When RbNa2AgO2 [I4/mmm] (on the lattice of CsNa2AgO2) is calculated with MACE-MPA-0 (machine-learned potential), the K0 is 25 GPa. When trigonal BaGd2Se3 [#164] is calculated with DFT-r2SCAN (remark: not the ground state), the atomic volume is 27.9 A^3/atom. We ran DFT-PBEsol on orthorhombic Fe3Pt2PdNi6 [#25] (external pressure of 10 GPa) and found that its longest Pt–neighbour distance in the first coordination sphere is 2.635 Å and its volume change is -3.954 %. We ran TM on cubic WCo4Pt [#216] and found that its magnetic moment is 0.83 μ_B/atom. When rhombohedral Ba3ZnSe4 [#167] is calculated with SG4, the atomic volume is 31.2 A^3/atom. When pyrochlore Lu2V2O7 [#227] (nonmagnetic calculation) is calculated with WC, the density of states within about 0.4 eV of the Fermi energy is 0.874 states/eV per atom. We ran r²SCAN+rVV10 on Fe5Ni6Si [C2/m] and found that its calculated Eg is 0.00 eV. We ran PET-OMat-S (machine-learned potential) on orthorhombic Ag2HgSiS2Te2 [#39] and found that its lowest zone-center optical phonon frequency (negative if imaginary) is 12.49 1/cm. We ran DFT-HSE06 on monoclinic LiCaFeO3 [#5] and found that its calculated Eg is 3.52 eV. We ran DFT-HSE06 on hexagonal TiNi3SiGe [#187] (external pressure of 2 GPa) and found that its calculated Eg is 0.00 eV. We ran MACE-MPA-0 (machine-learned potential) on rhombohedral Ga6O [#166] and found that its lowest zone-center optical phonon frequency (negative if imaginary) is 63.57 1/cm. When rhombohedral ScIn3S6 [#148] (biaxially strained by -0.5% in the (10-10) plane) is calculated with DFT-PBEsol, the atomic volume is 21.5 A^3/atom. When tetragonal CaAu4Ag2 [#139] is calculated with WC, the calculated Eg is 0.00 eV. We ran PBEsol+DMFT on MnB4 [Pnnm] (+2% biaxial strain in the (100) plane) and found that its calculated Eg is 0.00 eV. We ran DFT-PBEsol on Cs3Cl2Br [P-6m2] (-0.8% uniaxial strain along [0001]) and found that its atomic volume is 42.4 A^3/atom. When trigonal GaAs5Se6Te3 [#156] (biaxially strained by -1.5% in the (0001) plane) is calculated with r²SCAN+D3(BJ), the strain energy per atom is 4.128 meV per atom and the ⟨σ∥⟩ (tension positive) is -1.830 GPa. When orthorhombic Sr2CaMgCl8 [#47] is calculated with DFT-HSE06, the relative energy vs. Immm ordering is 11.19 meV per atom. We ran PET-OMat-S (machine-learned potential) on MoTeSe [Pmn21] and found that its lowest zone-center optical phonon frequency (negative if imaginary) is 91.72 1/cm. We ran DFT (LDA) on beta-cristobalite silicon dioxide [#122] ([100]–[001] shear strain: +2.25%) and found that its conduction-band effective mass is 1.33 mₑ. Measurements on SiO2 (amorphous) find an electron mass of 0.5 m_e (film, tunnelling effective mass, thermally grown thin oxide, Fowler-Nordheim tunnelling). We ran DFT-r2SCAN on trigonal In3Ga2BP6 [#156] and found that its heat of formation is -0.21 eV atom⁻¹. We ran DFT-PBEsol on rhombohedral MgCr2TaO6 [#146] (cell parameters taken from MgV2TaO6) and found that its magnetic moment is 0.51 μ_B/atom. We ran DFT-PBEsol on monoclinic CaCoS2O8 [#12] (uniaxial strain ε = +0.5% along [100]) and found that its max. atomic spin moment ms is 2.609 μ_B, its strain energy per atom is -0.004 meV per atom and its uniaxial stress (tension positive) is 0.350 GPa. We ran rVV10 on tetragonal carbon diselenide [#136] (external pressure of 0.5 GPa) and found that its lowest zone-center optical phonon frequency (negative if imaginary) is 37.24 1/cm. When cubic MoCo [#221] is calculated with MGGAC (remark: not the ground state), the density of states within about 0.2 eV of the Fermi energy is 0.776 states/eV per atom, the mean Fermi speed is 5.156 10⁵ m/s, the spin polarization ratio near the Fermi energy is 16.89 % and the max. atomic spin moment ms is 1.845 μ_B. When monoclinic Cd5Pb3S7Te [#8] is calculated with GLLB-SC (remark: doubtful), the direction-averaged hole mass mh (harmonic mean) is 2.091 mₑ. We ran evGW0@r²SCAN on rhombohedral GaAl6Sb4As3 [#160] and found that its calculated min. direct gap is 1.317 eV. We ran DFT-r2SCAN on C40 titanium disilicide and found that its K0 is 151 GPa. When TiSi2 (Fddd) is measured, the bulk modulus is 148.9 GPa (single crystal, Hill average of Nakamura's measured elastic constants). When AgGaSTe [P3m1] is calculated with DFT (LDA), the density of states within about 0.2 eV of the Fermi energy is 0.606 states/eV per atom. We ran DFT-r2SCAN on cubic Fe6GeO8 [#225] (external pressure of 6 GPa) and found that its lattice parameter a is 8.859 Å, its density is 5.118 g/cm³, its average nearest-neighbor distance ⟨dNN⟩ is 1.880 Å and its mean bond length between the Fe site and its 4 nearest neighbours is 1.863 Å. We ran DFT-PBEsol on orthorhombic Ru4Cu [#71] and found that its density of states within about 0.2 eV of the Fermi energy is 1.019 states/eV per atom. When tetragonal Cu8Ga [#139] (uniaxial strain ε = +1% along [001]) is calculated with DFT-PBEsol, the atomic volume is 11.7 A^3/atom. When cubic Cs2NaCrF6 [#225] is calculated with TPSS, the max. atomic spin moment ms is 2.803 μ_B.